revTPSS gives B1 beryllium monoxide a theoretical band-gap energy of 8.32 eV. In the lab, BeO (wurtzite, P63mc) shows a band gap of 10.6 eV.

GW (G0W0 from PBE) predicts that Al₃InP₃Sb (Pmm2) (uniaxially strained by +1% along [001]) has a theoretical band-gap energy of 1.45 eV.

HSEsol gives MoNbC₂ (P-6m2) a theoretical band-gap energy of 0.00 eV.

r2SCAN predicts that In₈CoY₂ (P4/mmm) (lattice fixed to that of Sc₂CoIn₈) has a theoretical band-gap energy of 0.00 eV. When unstrained In8CoY2 (P4/mmm) is measured, the band gap is 0 eV (a metal, no gap).

PBEsol+SOC gives InPd₄Ni (Cmmm) a theoretical band-gap energy of 0.00 eV.

WC predicts that W₂HfTa (Fm-3m) has a theoretical band-gap energy of 0.00 eV.

r2SCAN predicts that PbRhTiLi (F-43m) has a theoretical band-gap energy of 1.16 eV.

HSE06 predicts that ZrHfS₃Te (P3m1) has a theoretical band-gap energy of 0.00 eV.

HSE06 predicts that CoCdO₂ (P4/nmm) (remark: not the ground state) has a theoretical band-gap energy of 0.00 eV.

r2SCAN+D3(BJ) gives C₄H₂N₄S₄ (C2/c) (under 4.5 GPa) a theoretical band-gap energy of 3.16 eV.

PBEsol gives AlCo₂RuC (P4/mmm) a theoretical band-gap energy of 0.00 eV.

PBEsol+D3(BJ) gives Ga₂SrP₂ (P6₃/mmc) (lattice fixed to that of SrAl₂P₂) (remark: doubtful: the gap is so narrow that the bands may be crossed or inverted) a theoretical band-gap energy of 0.03 eV.

r2SCAN predicts that W₂NiCoP₄ (P-3m1) (sheared by +1.5% between the [0001] and [1-100] axes) has a theoretical band-gap energy of 0.00 eV.

r2SCAN gives NiRu₃ (Pmm2) (biaxially strained by +1.5% in the (001) plane, cell otherwise fixed) a theoretical band-gap energy of 0.00 eV.

HSE06+D3(BJ) predicts that C5H7N11O6 (P-1) has a theoretical band-gap energy of 3.11 eV.

MS-B86bl predicts that Hg₃Be₃SeTe₅ (P3m1) has a theoretical band-gap energy of 0.00 eV.

AM05+SOC predicts that Ga₂NiCo₂AuFe₂ (P-4m2) has a theoretical band-gap energy of 0.00 eV.

PBEsol predicts that La3Pd2Ge4 (C2/m) (+0.5% uniaxial strain along [010]) has a theoretical band-gap energy of 0.00 eV.

GW (G0W0 from r2SCAN) predicts that Ru₂SiGe (P2₁) (remark: doubtful) has a theoretical band-gap energy of 0.40 eV. Experimentally, RuSi0.5Ge0.5 (alloy, P213) has a band gap of 0.2 eV (electrical transport).

LDA gives VZrS₃Se (Pm) a theoretical band-gap energy of 0.00 eV.

HISS gives Ni4In5 (I4/mmm) a theoretical band-gap energy of 0.00 eV.

r2SCAN+rVV10 predicts that SnGe3Se2Te2 (R3m) (-1.5% uniaxial strain along [1-100]) has a theoretical band-gap energy of 0.31 eV.

QSGW gives cubic CsPbBr3 (Pm-3m) a theoretical band-gap energy of 3.35 eV.

HSE06 gives wolframite-type nickel tungsten oxide (uniaxially strained by +3% along [010]) a theoretical band-gap energy of 3.59 eV. When NiWO4 (P2/c) is measured, the optical gap is 3.0 eV (from a Tauc plot that assumes an indirect gap, at room temperature, by optical absorption, on a platelet of compacted powder).